Calculated properties

When CoIrF6 (space group R-3) (at 3 GPa) is calculated with HISS (remark: doubtful), the calculated E_g is 2.9 eV.

When Sr2ZrPdO6 (space group Fm-3m) is calculated with LDA, the calculated E_g is 1.5 eV.

When ScTaO4 (space group C2/c) (-3.6% biaxial strain in the (001) plane) is calculated with HSE06, the calculated E_g is 5.4 eV.

When Ga7P4N3 (space group R3m) is calculated with HSE06, the calculated E_g is 0.0 eV.

We ran HSE06 on MgCd2Te3 (space group Cmc21) (-2.25% uniaxial strain along [001], other dimensions held) and found that its calculated E_g is 2.2 eV.

When B2NAs (space group Pmn21) is calculated with HSE06, the calculated E_g is 0.6 eV.

When As2S3 (space group Pnma) (on the lattice of Sb2S3) is calculated with HSE06+D3(BJ), the calculated E_g is 1.4 eV. In the lab, unstrained As2S3 (amorphous) shows an optical gap of 2.32 eV (298 K, Tauc gap).

When L12 MnNi3 (+2% uniaxial strain along [110]) is calculated with MVS, the calculated E_g is 0.0 eV. Experimentally, unstrained MnNi3 (ordered fcc, Pm-3m) has a band gap of 0 eV (metallic, no gap).

We ran PBEsol on Ta2NbWC2 (space group P3m1) and found that its calculated E_g is 0.0 eV.

When Y2PdAg (space group P4/mmm) (+2% biaxial strain in the (110) plane, other dimensions held) is calculated with optPBE-vdW, the calculated E_g is 0.0 eV.

When NaGaSe2 (space group I-42d) is calculated with WC, the calculated E_g is 1.8 eV.

When HgCd3SeTe3 (space group R3m) is calculated with CAM-B3LYP, the calculated E_g is 2.7 eV.

When ZrNbRe2 (space group P4/mmm) (+3.38% shear strain between [100] and [001]) is calculated with HSEsol, the calculated E_g is 0.0 eV.

We ran DD-RSH-CAM on BCl (space group P42/nmc) (at 2 GPa) and found that its calculated E_g is 5.4 eV.

We ran HSE06 on ScZr2Zn6 (space group P6/mmm) and found that its calculated E_g is 0.0 eV.

When Fr2PI3Br2 (space group Cm) is calculated with PBEsol, the calculated E_g is 1.9 eV.

We ran DD-r2SCANH on SrCa2P2 (space group P-3m1) and found that its calculated E_g is 2.7 eV.

When ScGaSb2Te6 (space group R3m) is calculated with HSE06, the calculated E_g is 0.0 eV.

We ran B3LYP on NaYRuH6 (space group F-43m) (-2.4% biaxial strain in the (111) plane) and found that its calculated E_g is 4.4 eV.

We ran HSE06 on MgRuRhSi (space group F-43m) and found that its calculated E_g is 0.0 eV.

We ran HSEsol on rutile SnO2 (space group P42/mnm) (+4.5% shear strain between [001] and [110]) and found that its calculated E_g is 2.7 eV. Measurements on unstrained SnO2 (tetragonal, P42/mnm) find a band gap of 3.54 eV (300 K).

When MgAuZn2 (space group P4/mmm) is calculated with HISS, the calculated E_g is 0.0 eV.

When Nb2BAs (space group P63/mmc) is calculated with LDA, the calculated E_g is 0.0 eV.

We ran mBJ on NaNO3 (space group R-3c) (on the lattice of AgNO3) and found that its calculated E_g is 5.5 eV.

We ran HSE06 on Ti3Ru (space group Immm) and found that its calculated E_g is 0.0 eV.

When Ba3In2O6 (space group I4/mmm) (+1% biaxial strain in the (110) plane) is calculated with HSE06, the calculated E_g is 2.1 eV. Experimentally, unstrained Ba3In2O6 (tetragonal, I4/mmm) has a band gap of 2.8 eV (powder).

When Mg4Mn4Si3Ge (space group I4mm) (+0.5% uniaxial strain along [110]) is calculated with r²SCAN (remark: not the ground state), the calculated E_g is 0.0 eV.

When scheelite SrWO4 (+0.8% uniaxial strain along [110]) is calculated with SCAN0, the calculated E_g is 7.1 eV.

When TiZrNb2Si2 (space group I4mm) is calculated with HSE06, the calculated E_g is 0.0 eV.

We ran HISS+SOC on HfTaIn4 (space group P4/mmm) and found that its calculated E_g is 0.0 eV.

We ran PBEsol on HfO2 (space group Pca21) and found that its calculated E_g is 4.3 eV. Experimentally, HfO2 (monoclinic, P21/c) has a band gap of 5.54 eV (single crystal, optical measurement quoted from earlier work).

We ran HSE06+D3(BJ) on 1T-PdS2 (space group P-3m1) and found that its calculated E_g is 0.0 eV. Experimentally, PdS2 (Pbca) has a band gap of 0.8 eV (powder, upper end of quoted experimental range 0.7-0.8 eV).